HgCd3Zn4Te8 [R3m, No. 160], [0001]–[1-100] shear strain: +1.2% by r2SCAN meta-GGA → average electron effective mass 0.08 m_0
iron chromium sulfide [Fd-3m, No. 227], +0.5% [001] uniaxial strain by GGA-PBEsol → average DOS within approximately ±0.4 eV of the Fermi level 0.518 states/eV per atom, spin polarisation near the Fermi level 78.65 %, maximum local spin moment 2.813 Bohr magnetons, E_strained − E_unstrained 0.117 meV/atom, applied uniaxial stress (σ > 0 for tension) 0.506 GPa; vs expt.: unstrained FeCr2S4 (Fd-3m): ordered moment 4.2 μB (powder, for Fe, neutron diffraction)
SiGe5 [P2_1/m, No. 11] by HSE06 hybrid DFT → calculated Eg (direct) 1.168 eV
Co2Cu7 [P-31m, No. 162] by r²SCAN+rVV10 → enthalpy of formation 0.08 eV/atom